First-principles data

With PBEsol+D3, we obtain for Ag3SnF7 (Cm, #8) a computed band gap of 0.48 eV. Calculations on CaHgO2 (P63/mmc) with rVV10 yield a computed band gap of 1.94 eV. With hybrid DFT (HSE06), we obtain for Fr2NaGaCl5F (I4mm, #107) (+5.4% [110]/[001] shear strain) a computed band gap of 4.41 eV. Calculations on LaCoPoO6 (P312, #149) with hybrid DFT (HSE06) yield a computed band gap of 3.21 eV. With hybrid DFT (HSE06), we obtain for KTlS2 (I4/mcm, #140) a computed band gap of 2.34 eV. Calculations on In2Al2As3Sb (R3m, #160) with optB86b-vdW yield a computed band gap of 0.00 eV. Calculations on LiCa2PSe (P4/mmm, #123) (under biaxial strain of -3% in the (001) plane) with hybrid DFT (HSE06) yield a computed band gap of 2.08 eV. Calculations on SrCdIn (C2/m, #12) with hybrid DFT (HSE06) yield a computed band gap of 0.00 eV. In the lab, RuB2 (Pmmn) shows a band gap of 0 eV (a metal, no gap). With HSEsol, we obtain for ReB2-type ruthenium diboride a computed band gap of 0.00 eV. Calculations on 2H-copper aluminum dioxide (P6_3/mmc, #194) with hybrid DFT (HSE06) yield a computed band gap of 3.50 eV. In the lab, unstrained InSb (sphalerite, F-43m) shows a band gap of 0.17 eV (300 K, direct). With hybrid DFT (HSE06), we obtain for InSb-IV (Cmcm) (+2.4% uniaxial strain along [100], other dimensions held) a computed band gap of 0.00 eV. With hybrid DFT (HSE06), we obtain for HfZrGa2 (Amm2, #38) a computed band gap of 0.00 eV. With PBEsol+DMFT, we obtain for VInSbF6 (P3, #143) (under biaxial strain of -1% in the (0001) plane) a computed band gap of 3.18 eV. With HSEsol, we obtain for Sc2GeTe (R3m, #160) a computed band gap of 0.00 eV. Calculations on GaAlNP (R3m) (at 2 GPa) with TPSS yield a computed band gap of 0.00 eV. Calculations on Mg6NPBi2 (Fm-3m, #225) with DD-r2SCANH yield a computed band gap of 1.17 eV.